trigonal ordered Hg0.5Zn0.5Se in P3m1, +2% (0001) biaxial strain
functional: PBE+D3(BJ)
calculated band gap: 0.0 eV

antiperovskite Mn3GaC in Pm-3m, (111)-layered antiferromagnetic order
functional: PW91
calculated band gap: 0.0 eV

NaLiMn2Se4 in Pm
functional: HSE06 hybrid DFT
calculated band gap: 0.0 eV

tetragonal BaMn2Bi2 in I4/mmm, under biaxial strain of +3.6% in the (100) plane, other dimensions fixed
functional: r2SCAN meta-GGA
calculated band gap: 0.5 eV

monoclinic ordered GeS0.5Se0.5 in Pm
functional: r2SCAN meta-GGA
calculated band gap: 1.2 eV
experiment: GeS0.5Se0.5 (alloy, Pnma): band gap 1.28 eV (optical absorption)

InGa2AlP4 in Pm
functional: HSE06@PBE
calculated band gap: 2.0 eV

InAl2P3 in R3
functional: HSE06@PBE
calculated band gap: 2.4 eV

trigonal Hf5NbCN5 in P3m1
functional: DFT (PBE)
calculated band gap: 0.0 eV

orthorhombic CoWP in Pnma, shear strain of +1.5% between the [100] and [010] directions
functional: DFT (PBE)
calculated band gap: 0.0 eV

tetragonal YScN2 in P4/mmm
functional: r2SCAN meta-GGA
calculated band gap: 0.4 eV

monoclinic ordered Sn0.75Si0.25O2 in C2/m
functional: DFT (PBE)
calculated band gap: 1.0 eV

hexagonal gallium(III) arsenide in P6_3/mmc, under an applied pressure of 1.5 GPa
functional: HSE06 hybrid DFT
calculated band gap: 0.0 eV
experiment: GaAs (sphalerite, F-43m) at ambient pressure: band gap 1.42 eV (298 K)

Fe3Si in Pm-3m
functional: WC
calculated band gap: 0.0 eV
experiment: Fe3Si (Fm-3m): band gap 0 eV (metallic, no gap)

orthorhombic sodium germanate in Cmc2_1
functional: DFT (PBE)
calculated band gap: 2.8 eV

monoclinic GeTi2O6 in C2
functional: PBEsol0
calculated band gap: 6.1 eV

orthorhombic ordered Sn0.25Ge0.75O2 in Immm, -1.2% [010] uniaxial strain
functional: HSE06@PBE
calculated band gap: 3.1 eV

Ag2Cu2Al3 in I4mm
functional: DFT (PBEsol)
calculated band gap: 0.0 eV

orthorhombic BeBrCl in Pbam, -1% [001] uniaxial strain
functional: HSE06@PBE
calculated band gap: 6.9 eV

In7P4As3 in Cm
functional: PBE0@PBE
calculated band gap: 1.5 eV

orthorhombic In6P5As in C222
functional: HSE06@PBE
calculated band gap: 1.0 eV

ilmenite-type LiNbO3 in R-3
functional: revPBE
calculated band gap: 4.0 eV
experiment: LiNbO3 (R3c): optical gap 3.68 eV (direct, stoichiometric composition)

monoclinic InGaO3, +1.6% (001) biaxial strain
functional: HSE06@PBE
calculated band gap: 3.1 eV
experiment: unstrained InGaO3 (β-Ga2O3 type, C2/m): band gap 3.3 eV (approximate)

spinel ZnIn2O4 in Fd-3m
functional: HSE06 hybrid DFT
calculated band gap: 2.9 eV

orthorhombic NaScSe2O6 in Pnma, shear strain of +4.5% between the [010] and [100] directions
functional: HSE06 hybrid DFT
calculated band gap: 5.3 eV
experiment: unstrained NaScSe2O6 (Pnma): optical gap 5.5 eV (298 K, UV-vis diffuse reflectance)